Computed values

| Crystal | Symmetry | Case | Functional | Remark | Result | measured |
|---|---|---|---|---|---|---|
| wurtz-stannite Cu2ZnSiS4 | - | - | r²SCANh | - | calculated least direct gap 2.53 eV | smallest direct gap 3.32 eV (wurtz-stannite, 300 K) |
| B2 YCu | - | - | r²SCAN+D4 | - | volume 20.6 Å³/atom | - |
| AuCu3-type LuPt3 | - | - | RPBE | - | lattice constant a 4.115 Å | a = 4.027 Å (X-ray powder diffraction) |
| kotoite (Mg3(BO3)2) | - | at the r2SCAN+rVV10 geometry | r²SCAN | of the electrons alone, at long wavelengths | refractive index 1.66; birefringence 0.0190 | refractive index 1.6537 (at 589 nm, middle principal value, 298 K) |
| L21 Fe2MnSi | - | - | r²SCAN0 | in its own antiferromagnetic order | net magnetic moment 0.00 μB/atom | saturation moment per atom 0.44 μB (L21, spontaneous magnetisation at 4.2 or 5 K) |
| double perovskite Ba2MgWO6 | Fm-3m | using the r²SCAN-relaxed structure | LAK | - | calculated least direct gap 3.57 eV | - |
| OsO2 | P42/mnm | - | HSE06+D3 | in its own antiferromagnetic order | net magnetic moment 0.00 μB/atom | - |
| chalcopyrite CuGaSe2 | - | using the r²SCAN-relaxed structure | PBEsol with ACBN0's U's | - | calculated band gap 0.86 eV | band gap 1.7 eV (chalcopyrite) |
| empressite (AgTe) | - | - | r²SCAN | - | calculated least direct gap 0.55 eV | band gap 0.73 eV (orthorhombic) |
| EuWO4 | I41/a | - | r²SCAN+D4 | - | calculated least direct gap 0.24 eV | - |
| Sc5Sn3 | P63/mcm | - | LDA | - | lattice constant a 8.260 Å; lattice constant c 5.938 Å | a = 8.35, c = 6.055 Å (diffraction) |
| CsSnI3 | Pnma | - | SCAN | it relaxed far from the starting structure | lattice constant a 8.854 Å; lattice constant b 12.401 Å; lattice constant c 8.525 Å | a = 10.35, b = 4.763, c = 17.684 Å (300 K, X-ray diffraction, on the paper's own axes) |
| chalcopyrite MgSiP2 | I-42d | - | r²SCAN0 | - | calculated least direct gap 2.80 eV | band gap 2.03 eV (chalcopyrite, 298 K, pseudodirect, E perpendicular to c, photoconductivity) |
| MnWO4 | P2/c | - | B3LYP | - | calculated band gap 3.69 eV | - |
| wolframite-type MgWO4 | P2/c | - | MS2 | - | formation energy -2.48 eV/atom | formation enthalpy -1518 kJ/mol, or -2.622 eV/atom |
| A-type Ce2O3 | - | - | vdW-DF2 | - | volume 17.0 Å³/atom | Ce2O3 (P321): volume 15.80 Å³/atom (diffraction) |
| Sr(OH)2 | Pnma | - | r²SCAN+D4 | - | lattice constant a 9.791 Å; lattice constant b 3.901 Å; lattice constant c 6.022 Å | - |
| Li2PbGeS4 | I-42m | - | B3LYP | - | calculated band gap 3.31 eV | band gap 2.41 eV |
| BaIn2O4 | P21/c | - | BLYP | - | formation energy -1.89 eV/atom | - |
| zero-dimensional perovskite Cs4PbBr6 | R-3c | - | RPBE | - | highest phonon at Γ with LO-TO splitting 110 cm⁻¹ | - |
| zircon-type YCrO4 | - | - | r²SCAN0 | - | lattice constant a 7.073 Å; lattice constant c 6.205 Å | a = 7.089, c = 6.281 Å (zircon, 300 K, powder XRD) |
| BGO (Bi4Ge3O12) | - | - | revPBE+D3 | of the electrons alone, at long wavelengths | refractive index 2.16; birefringence 0.000 | refractive index 2.15 (mean index) |
| HT-LiCoO2 | - | - | PBE+D3 | the highest polar mode's | TO phonon at Γ 530 cm⁻¹ | - |
| Cs3Bi2I6Cl3 | P-3m1 | - | HSE06+D3 | - | calculated band gap 2.59 eV | optical gap 2.07 eV |